Computed values

At the DFT-PBE level, Fe3Rh3AsP2 [Pm] (+2.25% uniaxial strain along [010], other dimensions held) (remark: doubtful) shows an elastic strain energy of 4.178 meV atom⁻¹.

At the DFT-PBE level, SrPbO3 [I4/mcm] shows an atomic volume of 15.4 Å^3/atom. As measured, SrPbO3 (Pnma) has a volume of 14.54 Å³/atom (diffraction).

At the GLLB-SC level, open-framework Si (Si24) (at a pressure of 6 GPa) shows an electron band mass of 0.30 mₑ. Experimentally, Si (Fd-3m) at ambient pressure has an electron mass of 0.191 mₑ (the transverse mass).

According to DFT-PBEsol, CoZnAsBr [R3m] (-2.4% biaxial strain in the (0001) plane) has an atomic volume of 18.8 Å^3/atom.

According to DFT (r2SCAN), OsAl2 [I4/mmm] (+1.6% biaxial strain in the (001) plane, other dimensions held) has a lowest Γ-point phonon frequency excluding acoustic modes (imaginary reported as negative) of 237.5 1/cm.

At the DFT-PBEsol level, TiV2NbO8 [Pm] (+3% uniaxial strain along [001]) shows a DOS within ~0.4 eV of EF of 0.319 states/eV per atom, a near-EF spin polarization of 46.09 %, a largest single-site spin moment (m_max) of 0.929 Bohr magnetons, an elastic strain energy of 1.762 meV atom⁻¹ and an axial stress under uniaxial loading (tensile positive) of 1.363 GPa.

At the DFT (r2SCAN) level, MnNa₂Cl₄ [Pbam, orthorhombic] (spins antiparallel between neighbouring (010) planes) shows a magnetic moment of 0.00 μB/atom.

According to DFT (LDA), TiV4Si3 [I4/mcm] (-1.2% biaxial strain in the (001) plane) (remark: doubtful: the average over energy may be far from the value at the Fermi level itself, and can even change the other way) has a DOS within ~0.4 eV of EF of 0.800 states/eV per atom.